DFT results

crystal & space group & case & experiment & functional & remark & result \\
\hline
Ir1 Mn6 Pt1 & P$\bar{6}$m2, No. 187 & +0.5% equibiaxial strain in (0001) & - & GGA-PBE & - & relative change in the (0001) interplanar spacing -0.294 % \\
wurtzite MgSe & P63mc & - & MgSe (zinc blende, F-43m): band gap 4.05 eV (300 K) & GW (G0W0 from PBE) & - & calculated band gap E$_{g}$ 4.1 eV \\
fcc Er & - & +0.8% [001] uniaxial strain & unstrained Er (phase not stated): ordered moment 9 μB (for Er, 4.2 K, neutron diffraction) & GGA-PBEsol & - & density of states within about 0.2 eV of the Fermi energy 8.773 states/eV per atom; degree of spin polarisation around E$_{F}$ -87.05 %; largest local spin magnetic moment μ$_{spin}$ 2.337 μ_B; strain energy per atom 0.125 meV atom⁻¹; uniaxial stress (tension positive) 0.117 GPa \\
LaOF & F-43m & - & LaOF (phase not stated): density 6.02 g/cm³ & GGA-PBE & - & density ρ 6.031 g/cm³; average nearest-neighbour interatomic distance 2.496 angstrom; lattice constant a 5.764 angstrom; closest interatomic contact involving lanthanum 2.496 angstrom \\
Hf1 S2 Se2 Sn1 & Pm, No. 6 & +2.4% biaxial strain in (100), no Poisson relaxation & - & PBE+D3(BJ) & - & strain energy per atom 10.59 meV atom⁻¹; average in-plane normal stress (+ tensile, − compressive) 2.769 GPa \\
rock-salt GaN & Fm-3m & - & GaN (wurtzite, P63mc): band gap 3.4 eV (optical) & LDA & - & calculated band gap E$_{g}$ 0.4 eV \\
Co3 Fe2 Ni3 & P4mm, No. 99 & - & - & SevenNet-0 (machine-learned potential) & - & formation energy 0.0 eV/atom \\
MnPt5Ni6 & P4/mmm & - & - & GGA-PBEsol & - & density of states within about 0.4 eV of the Fermi energy 1.457 states/eV per atom; degree of spin polarisation around E$_{F}$ -21.47 %; largest local spin magnetic moment μ$_{spin}$ 3.319 μ_B \\
Be2 Ca1 N2 & P$\bar{3}$m1, No. 164 & - & - & HSE06@PBE & - & calculated band gap E$_{g}$ 3.3 eV \\
15R-ZnS & R3m & at 6 GPa & ZnS (zincblende, F-43m) at ambient pressure: band gap 3.8 eV (direct) & HSE06 & - & calculated direct band gap 3.818 eV \\
TlO4Cl & F-43m & +1.5% biaxial strain in the (001) plane & - & HSE06 & - & calculated direct band gap 6.262 eV \\
Li2TaNbO6 & R3 & - & - & HSE06@PBE & - & calculated band gap E$_{g}$ 5.4 eV \\
As1 B1 Ga1 Sb1 & R3m, No. 160 & - & - & SevenNet-l3i5 (machine-learned potential) & - & bulk modulus B$_{0}$ 68 GPa \\
Li1 Mg10 Pb1 & P$\bar{6}$2m, No. 189 & - & - & PET-OMat-S (machine-learned potential) & - & average volume per atom 23 Å³/atom \\
vacancy-ordered double perovskite Cs$_{2}$SnI$_{6}$ & - & -1.5% [111] uniaxial strain & - & TPSS & - & electron effective mass 0.27 m₀ \\
Mo1 Se4 Sn1 & - & isolated sheet, ε$_{yy}$ = +2.4%, other strain components zero, y in-plane and ⊥ shortest lattice vector & - & GGA-PBE & doubtful & strain energy per atom 3.584 meV atom⁻¹ \\
C2 Nb1 Ta1 & P$\bar{6}$m2, No. 187 & - & - & LDA+SOC & doubtful: it includes the strain energy of another functional's geometry & formation energy -0.5 eV/atom \\
C1 Si11 & Cm, No. 8 & - & - & MEAM (force field) & - & average volume per atom 18 Å³/atom \\
Ba1 I2 & Pnma, No. 62 & - & a = 8.922, b = 5.304, c = 10.695 Å (quoted from Brackett et al., on the paper's own axes), density 5.15 g/cm³ (orthorhombic, 298 K) & GGA-PBEsol & - & lattice constant a 8.763 angstrom; b lattice parameter 5.224 angstrom; lattice parameter c 10.57 angstrom; density ρ 5.368 g/cm³; average nearest-neighbour interatomic distance 3.467 angstrom \\
B4 In1 N6 Sc1 & P3m1, No. 156 & - & - & GGA-PBEsol & - & density ρ 4.684 g/cm³; average nearest-neighbour interatomic distance 1.629 angstrom; lattice constant a 2.830 angstrom; lattice parameter c 14.67 angstrom; avg. NN distance at the B site (4 neighbors) 1.666 angstrom \\
CrMoN2 & R-3m & on the lattice of TiMoN2 & - & GGA-PBE & - & average nearest-neighbour interatomic distance 2.116 angstrom; avg. NN distance at the Cr site (6 neighbors) 2.088 angstrom \\
Al1 N1 Ti2 & P6$_{3}$/mmc, No. 194 & -1% equibiaxial strain in (10$\bar{1}$0) & - & GGA-PBE & - & density of states within about 0.2 eV of the Fermi energy 0.459 states/eV per atom \\
tetragonal PbTiO3 & P4mm & +2% biaxial strain in the (001) plane, other dimensions held & unstrained PbTiO3 (P4mm): electronic permittivity 6.25; unstrained PbTiO3 (tetragonal, P4mm): refractive index 2.75 (at 589 nm) & GGA-PBEsol & - & minimum optical phonon frequency ω$_{min}$ at the Γ point (imaginary modes negative) 79.65 cm⁻¹; average electronic part of the relative permittivity 7.008; directionally averaged long-wavelength refractive index 2.647; refractive index difference n$_{e}$ − n$_{o}$ -0.103 \\
WRe & Cmmm & -2% biaxial strain in the (100) plane & - & r²SCAN & doubtful: differences from other cells or methods may come from unequal k-meshes, smearings or other settings & minimum optical phonon frequency ω$_{min}$ at the Γ point (imaginary modes negative) 102.9 cm⁻¹ \\